[DFT (PBE)] Ca2V2O5 (space group Pbam) (remark: not the ground state): net magnetic moment μ = 0.39 μB per atom
[DFT (PBEsol)] Co2Cu (space group I4/mcm), P = 12 GPa: net magnetic moment μ = 1.11 μB per atom
[PBE+U] Cs3FeCo2F9 (space group P6_3/mmc): net magnetic moment μ = 0.67 μB per atom
[r2SCAN meta-GGA] LiMnGe2O6 (space group C222): net magnetic moment μ = 0.00 μB per atom
[DFT (PBE)] TaMoMn4 (space group P63/mmc): net magnetic moment μ = 0.10 μB per atom
[rSCAN] CrMn2AlN (space group P4/mmm), at the lattice parameters of CrMn2GaN: net magnetic moment μ = 0.72 μB per atom
[DFT (PBE)] FeNiB (space group Fmmm), +3% uniaxial strain along [001]: net magnetic moment μ = 0.55 μB per atom
[r2SCAN meta-GGA] iron digermanide (FeGe2) (space group Fmmm), sheared by +4.5% between the [100] and [001] axes: net magnetic moment μ = 0.00 μB per atom
[r2SCAN meta-GGA] vanadium(III) chloride (VCl3) (space group R-3), (0001)-plane biaxial strain: +1.5% (remark: not the ground state): net magnetic moment μ = 0.00 μB per atom
[WC] VCuI2F (space group C2/m), P = 3 GPa: net magnetic moment μ = 0.00 μB per atom
[DFT-LDA] TaReSSe3 (space group P3m1): net magnetic moment μ = 0.00 μB per atom
[DFT (PBEsol)] Co3Ge2 (space group P-6m2), +0.75% uniaxial strain parallel to [0001]: net magnetic moment μ = 0.39 μB per atom
[DFT (PBE)] ordered MnSi0.5Ge0.5 (space group P2_1), sheared by +1.12% between the [100] and [010] axes: net magnetic moment μ = 0.50 μB per atom [expt.: unstrained MnSi0.5Ge0.5 (alloy, B20 cubic chiral, P213): saturation moment per atom = 0.5 μB (high-field magnetization)]
[DFT (PBE)] CaV2O6 (space group Fm-3m), on the lattice of CaTa2O6: net magnetic moment μ = 0.00 μB per atom
[optB88-vdW] Zn2NiO3 (space group P-3m1), at the lattice parameters of Mn2NiO3: net magnetic moment μ = 0.00 μB per atom
[DFT (PBEsol)] Heusler MnNi2Ge (space group Fm-3m), [001] axis strained by +3%, remaining dimensions unchanged: net magnetic moment μ = 0.98 μB per atom
[r2SCAN+rVV10] Zr4Cr3N7 (space group C2/m): net magnetic moment μ = 0.57 μB per atom
[DFT-LDA] HfWV2O8 (space group Cmmm), AFM, alternating (001) planes: net magnetic moment μ = 0.00 μB per atom
[vdW-DF-cx] Hf3VO8 (space group Pmmm): net magnetic moment μ = 0.08 μB per atom
[r2SCAN meta-GGA] Cu2CoSiS4 (space group I-42m), +1.6% biaxial strain in the (001) plane: net magnetic moment μ = 0.00 μB per atom
[DFT-LDA] VSi3C4 (space group P3m1), on the lattice of ZrSi3C4: net magnetic moment μ = 0.08 μB per atom
[DFT (PBEsol)] MnCoAs4 (space group P2/m), under biaxial strain of +2% in the (001) plane, other dimensions fixed: net magnetic moment μ = 0.15 μB per atom
[DFT (PBEsol)] Fe3Co2Pt (space group P2/m): net magnetic moment μ = 1.97 μB per atom
[r2SCAN meta-GGA] LaBiFe2O6 (space group R32): net magnetic moment μ = 0.87 μB per atom
[DFT (PBEsol)] MnPtNi6 (space group P4/mmm) (remark: doubtful): net magnetic moment μ = 0.90 μB per atom
[DFT-LDA] CoNiCu (space group P3m1): net magnetic moment μ = 0.71 μB per atom
[HSE06 hybrid DFT] Zr2WVSe8, freestanding sheet: net magnetic moment μ = 0.10 μB per atom
[r2SCAN meta-GGA] Li2CoSi2O6 (space group C2/c): net magnetic moment μ = 0.27 μB per atom
[DFT-LDA] NiPd (space group P-3m1): net magnetic moment μ = 0.50 μB per atom
[DFT (PBE)] Mn3Ni3AsP2 (space group P-6) (remark: not the ground state): net magnetic moment μ = 0.81 μB per atom
[DFT (PBE)] SrCoAl4 (space group Cmcm): net magnetic moment μ = 0.00 μB per atom
[WC] Fe2CoPd (space group R3m): net magnetic moment μ = 1.87 μB per atom